Simulation summary

We ran GGA-PBEsol on Ba2SrPb3O9 (space group Cmmm, No. 65) and found that its ρ is 8.034 g/cm^3, its average nearest-neighbor distance is 2.286 Å, its cell length a is 6.037 Å, its b-axis lattice constant is 18.12 Å, its unit-cell edge length c is 4.263 Å and its mean bond length between the Pb site and its 6 nearest neighbours is 2.136 Å.
When Sc2In (space group P6_3/mmc, No. 194) is calculated with GGA-PBEsol, the ρ is 5.112 g/cm^3, the average nearest-neighbor distance is 2.949 Å, the cell length a is 4.981 Å, the unit-cell edge length c is 6.190 Å and the average distance from the Sc site to the atoms in its nearest-neighbour shell is 3.192 Å. In the lab, it shows a = 5.05, c = 6.3 Å (powder).
When HfSe2 (space group Pca2_1, No. 29) is calculated with PBE+D3(BJ), the ρ is 8.332 g/cm^3, the average nearest-neighbor distance is 2.631 Å, the cell length a is 6.643 Å, the b-axis lattice constant is 6.308 Å, the unit-cell edge length c is 6.400 Å and the shortest Hf nearest-neighbor distance is 2.587 Å. Experiment gives HfSe2 (P-3m1) a density of 7.46 g/cm³.
We ran GGA-PBE on Pb2TiSnO6 (space group P4/mmm, No. 123) and found that its ρ is 8.470 g/cm^3, its average nearest-neighbor distance is 2.165 Å, its cell length a is 5.713 Å, its unit-cell edge length c is 4.066 Å and its mean bond length between the Pb site and its 12 nearest neighbours is 2.863 Å.
When Y2Si3O9 (space group P6_3/mcm, No. 193) is calculated with DFT-LDA, the ρ is 3.718 g/cm^3, the average nearest-neighbor distance is 1.716 Å, the cell length a is 6.419 Å, the unit-cell edge length c is 10.16 Å and the mean bond length between the Y site and its 6 nearest neighbours is 2.278 Å.
When Sc3GaN4 (space group R-3m, No. 166) is calculated with GGA-PBEsol, the ρ is 5.055 g/cm^3, the average nearest-neighbor distance is 2.195 Å, the cell length a is 3.133 Å, the unit-cell edge length c is 30.21 Å and the mean bond length between the Ga site and its 6 nearest neighbours is 2.160 Å.
When Pb2HfSnO6 (space group P4/mmm, No. 123) is calculated with r2SCAN meta-GGA, the ρ is 9.730 g/cm^3, the average nearest-neighbor distance is 2.211 Å, the cell length a is 4.110 Å, the unit-cell edge length c is 8.158 Å and the mean bond length between the Hf site and its 6 nearest neighbours is 2.055 Å.
When MgO (space group Fm-3m, No. 225) is calculated with GGA-PBE, the ρ is 3.495 g/cm^3, the average nearest-neighbor distance is 2.123 Å, the cell length a is 4.247 Å and the shortest Mg nearest-neighbor distance is 2.123 Å. Measurements on it find a density of 3.58 g/cm³ (magnesia) and a = 4.21 Å (rock-salt, 298 K).
We ran GGA-PBEsol on PtCuGe2 (space group Pnnm, No. 58) and found that its ρ is 10.48 g/cm^3, its average nearest-neighbor distance is 2.495 Å, its cell length a is 5.142 Å, its b-axis lattice constant is 6.406 Å, its unit-cell edge length c is 3.885 Å and its mean bond length between the Pt site and its 8 nearest neighbours is 2.560 Å.
When LaBiAl2O6 (space group P4/nbm) is calculated with r2SCAN meta-GGA, the ρ is 7.660 g/cm^3, the average nearest-neighbor distance is 2.017 Å, the cell length a is 5.330 Å and the unit-cell edge length c is 7.599 Å.
We ran GGA-PBEsol on LiMgNdHg (space group F-43m, No. 216) (remark: not the ground state) and found that its ρ is 6.663 g/cm^3, its average nearest-neighbor distance is 3.122 Å, its cell length a is 7.211 Å and its mean bond length between the Li site and its 8 nearest neighbours is 3.122 Å.
When SnGe (space group R-3m, No. 166) is calculated with GGA-PBE, the ρ is 5.291 g/cm^3, the average nearest-neighbor distance is 2.595 Å, the cell length a is 4.396 Å, the unit-cell edge length c is 21.53 Å and the mean bond length between the Sn site and its 4 nearest neighbours is 2.740 Å.
We ran DFT-LDA on PbZnF4 (space group Cmmm, No. 65) and found that its ρ is 6.479 g/cm^3, its average nearest-neighbor distance is 2.066 Å, its cell length a is 7.280 Å, its b-axis lattice constant is 7.312 Å, its unit-cell edge length c is 3.357 Å and its mean bond length between the Pb site and its 6 nearest neighbours is 2.397 Å.
When TaSn2S3Se3 (space group P3m1, No. 156) is calculated with PBE+D3(BJ), the ρ is 6.159 g/cm^3, the average nearest-neighbor distance is 2.602 Å, the cell length a is 3.626 Å, the unit-cell edge length c is 17.79 Å and the mean bond length between the Ta site and its 6 nearest neighbours is 2.628 Å.
We ran GGA-PBE on LaLuH6 (space group R-3m) and found that its ρ is 7.149 g/cm^3, its average nearest-neighbor distance is 2.200 Å, its cell length a is 3.734 Å, its unit-cell edge length c is 18.46 Å and its mean bond length between the Lu site and its 8 nearest neighbours is 2.215 Å.
We ran GGA-PBEsol on In3Al2As5 (space group Imm2, No. 44) and found that its ρ is 4.959 g/cm^3, its average nearest-neighbor distance is 2.511 Å, its cell length a is 4.186 Å, its b-axis lattice constant is 20.91 Å, its unit-cell edge length c is 5.914 Å and its mean bond length between the As site and its 4 nearest neighbours is 2.564 Å.